Computed values

Within DFT (r2SCAN), MnFe4SiB2 (space group I4/mcm) is found to have a net magnetization of 1.4 μB per atom. As measured, MnFe4SiB2 (alloy, tetragonal Cr5B3 type, I4/mcm) has a saturation moment per atom of 1.065 μB (5 K, SQUID magnetometry).

Within DFT (r2SCAN), VWSe2S2 (space group P-6m2) (remark: the magnetic order is undecided) is found to have a net magnetization of 0.2 μB per atom.

Na2GaBO4 (space group I-4) was studied in DFT (r2SCAN), where its net magnetization equals 0.0 μB per atom.

the magnesium zinc sulfide MgZn3S4 (space group I-42m) was studied in DFT (r2SCAN), where its net magnetization equals 0.0 μB per atom.